Simulation summary

| crystal | space group | system | method | remark | result | expt. |
|---|---|---|---|---|---|---|
| Ba3SrNb2O9 | P-3m1 | +3% biaxial strain in the (0001) plane, other dimensions held | PBE | - | average nearest-neighbour interatomic distance 2.204 angstrom; shortest Sr–neighbor distance in the first coordination shell 2.487 angstrom; maximum distance from Sr to its first-shell neighbors 2.487 angstrom | - |
| AgZr2 | Fmmm | - | PET-MAD-S 1.6 (machine-learned potential) | - | atomic volume 21 A^3/atom | AgZr2 (I4/mmm): volume = 21.08 Å³/atom (diffraction) |
| 2H-SiC | P63mc | started as wurtzite | PET-OMat-S (machine-learned potential) | - | energy per atom referenced to the C2/m structure -719.1 meV/atom | - |
| ordered In0.25Ga0.75As0.75Sb0.25 | Cm, no. 8 | - | CHGNet 0.3.0 (machine-learned potential) | - | atomic volume 27 A^3/atom | - |
| IrRuGeSi | P4mm, no. 99 | - | r2SCAN | - | stiffness matrix element C44 -76.36 GPa | - |
| ordered Na0.5Li0.5AlS2 | C2221, no. 20 | - | optB88-vdW | - | atomic volume 22 A^3/atom | - |
| ScH2Cl | P6/mmm, no. 191 | - | PBEsol | without LO-TO splitting | highest-frequency Γ mode without LO–TO splitting 1355 1/cm | - |
| Sn2S3Se | P3m1 | - | LDA | - | orientationally averaged effective hole mass (harmonic average) 0.540 m_0 | - |
| RuO4 | C2/c, no. 15 | at 8 GPa | rev-vdW-DF2 | - | atomic volume 12 A^3/atom | - |
| Sc3InO6 | Cm, no. 8 | - | SevenNet-l3i5 (machine-learned potential) | without LO-TO splitting | highest-frequency Γ mode without LO–TO splitting 637 1/cm | - |
| CoNi3Ge2Si2 | Pm | - | TPSS | - | DOS within ~0.2 eV of EF 0.296 states/eV per atom | - |
| Au2Ni5 | C2/m, no. 12 | (001) biaxial strain, ε∥ = -3%, ε⊥ = 0 | PBE | - | magnetization M 0.4 μB/atom | - |
| ordered TaS0.5Se1.5 | R3m, no. 160 | - | SCAN | - | computed electronic band gap 0.0 eV | - |
| Sn2SiGe3 | P3m1, no. 156 | - | r2SCAN | - | formation energy per atom 0.1 eV atom⁻¹ | - |
| 3R-MoSSe | R3m, no. 160 | -1% equibiaxial strain in (0001) | PBE+D3(BJ) | - | computed electronic band gap 0.7 eV | MoSSe (P3m1): optical gap = 1.78 eV (film, 1 layer, 0 K, photoluminescence of the neutral exciton) |
| TaAlO2Se2 | Cmmm, no. 65 | - | PBEsol | - | DOS within ~0.2 eV of EF 0.186 states/eV per atom | - |
| PbSnO3 | Amm2, no. 38 | - | LDA | - | atomic volume 13 A^3/atom | PbSnO3 (Fd-3m): volume = 15.39 Å³/atom (diffraction) |
| Ag2Cu2OS | Cmm2 | -3% uniaxial strain along [100] | PBE | - | average electron effective mass 0.61 m_0 | - |
| SbGaN2 | R3m, no. 160 | - | MACE-MPA-0 (machine-learned potential) | - | minimum optical phonon frequency ω_min at the Γ point (imaginary modes negative) 60.29 1/cm | - |
| BAlPSb | R3m, no. 160 | at 4 GPa | PBE | - | atomic volume 18 A^3/atom | - |
| BaHfAg2Sb4 | P4mm | - | PET-OMAD-S (machine-learned potential) | - | GH 24.75 GPa; Hill Young's modulus EH 65.26 GPa; stiffness matrix element C11 88.66 GPa; stiffness matrix element C12 56.96 GPa; stiffness matrix element C13 45.22 GPa; stiffness matrix element C33 73.23 GPa | - |
| Hg6SeTe5 | P3m1, no. 156 | - | PBEsol | - | theoretical density 7.911 g/cm^3; average nearest-neighbour interatomic distance 2.779 angstrom; lattice parameter along the a axis 4.565 angstrom; avg. NN distance at the Hg site (4 neighbors) 2.795 angstrom | - |
| CuSbSe2 | P3m1, no. 156 | - | LDA | - | formation energy per atom 0.0 eV atom⁻¹ | CuSbSe2 (Pnma): formation enthalpy = -98.49 kJ/mol (powder, 298 K, EMF) |
| zircon VErO4 | - | - | PBE+U | - | lattice parameter along the a axis 7.151 angstrom; c-axis lattice parameter 6.319 angstrom | a = 7.1, c = 6.28 Å (powder XRD) |